Simulation summary

hexagonal lanthanum sesquioxide, under uniaxial strain of +1.5% in the [1-100] direction; r2SCAN+SOC; computed band gap: 4.15 eV [measured: unstrained La2O3 (P-3m1): band gap = 6.0 eV (approximate)]
monoclinic barium diazenide (space group C2/c), in the unit cell of RaN2; HSEsol; density of states within about 0.2 eV of the Fermi level: 0.406 states/eV per atom
rhombohedral CsAgBr2 (space group R-3m); r2SCAN+D4; computed smallest direct gap: 2.841 eV
Zr6ZnAg (space group Pm-3); r2SCAN+SOC; volume: 21.0 Å³ per atom
Cd5HgZn2Se8 (space group P3m1); DFT-PBEsol; volume: 26.7 Å³ per atom
orthorhombic BaSrMgAs2 (space group Cmc2_1); DFT-r2SCAN (remark: without LO-TO splitting); highest zone-center phonon frequency: 269 cm⁻¹
Co2NbSi2 (space group I4/mmm), +2.4% biaxial strain in the (100) plane; DFT-r2SCAN; density of states within about 0.2 eV of the Fermi level: 0.467 states/eV per atom; energy relative to the unstrained cell: 17.16 meV/atom; mean in-plane stress, positive in tension: 8.718 GPa
rhombohedral Al5As3Bi2 (space group R3m), in the unit cell of Al5As3Sb2; DFT-r2SCAN (remark: without LO-TO splitting); highest zone-center phonon frequency: 387 cm⁻¹
orthorhombic ordered AlAs0.75Sb0.25 (space group Amm2); PET-MAD-S 1.6 (machine-learned potential); formation energy: -0.49 eV per atom
rhombohedral B6C (space group R-3m); PET-OMat-S (machine-learned potential); volume: 7.8 Å³ per atom [measured: B6C (Cmcm): volume = 8.21 Å³/atom (diffraction)]
tetragonal InAl2P2As (space group I-4m2), under uniaxial strain of -3.6% in the [110] direction; PET-OMAD-S (machine-learned potential); volume: 22.6 Å³ per atom
orthorhombic copper ditelluride (space group Pnnm); DFT-r2SCAN; volume: 25.1 Å³ per atom
hexagonal tantalum monosulfide (space group P6_3/mmc); MACE-MPA-0 (machine-learned potential); lowest optical phonon at the zone centre (negative if imaginary): 109.2 cm⁻¹
tetragonal PoGa2Te4 (space group I4/m); LDA+SOC; computed band gap: 0.91 eV
rhombohedral Cd2Zn3S2Se3 (space group R3m); DFT (LDA); volume: 23.0 Å³ per atom
monoclinic Y4Ga3Si (space group Cm); PET-OMat-S (machine-learned potential); formation energy: -0.73 eV per atom
orthorhombic Cs2ThBr3Cl2I (space group Fmm2); optB88-vdW (remark: doubtful: it includes the strain energy of another functional's geometry); formation energy: -2.21 eV per atom
orthorhombic TiIrCu (space group Cmcm); DFT-PBEsol (remark: without LO-TO splitting); highest zone-center phonon frequency: 288 cm⁻¹
tetragonal MgNi2In (space group P4/mmm); PET-OMat-S (machine-learned potential); bulk modulus: 107 GPa
tetragonal SrHfO3 (space group I4/mcm), +0.75% biaxial strain in the (110) plane; DFT-r2SCAN; energy relative to the unstrained cell: 1.881 meV/atom; mean in-plane stress, positive in tension: 2.900 GPa
tetragonal K4Ca4BiAs3 (space group I4mm); DFT-PBEsol; volume: 34.4 Å³ per atom
WMo3N4 (space group P3m1); DFT-PBEsol; bulk modulus: 289 GPa
CsPbBiBr6 (space group P312); DFT-PBEsol; shear modulus (Hill average): 2.71 GPa; Young's modulus (Hill average): 7.40 GPa; elastic constant C11: 17.67 GPa; elastic constant C12: 12.71 GPa; elastic constant C13: 7.37 GPa
cubic NiAuTe (space group F-43m); DFT-PBEsol; elastic constant C44: 9.92 GPa; Drude plasma energy (mean over directions): 5.418 eV; resistivity times mean free path, ρλ (mean over directions): 11.14 10⁻¹⁶ Ω m²; Poisson's ratio (Hill average): 0.450; longitudinal speed of sound in a polycrystal: 3.453 km/s; transverse speed of sound in a polycrystal: 1.043 km/s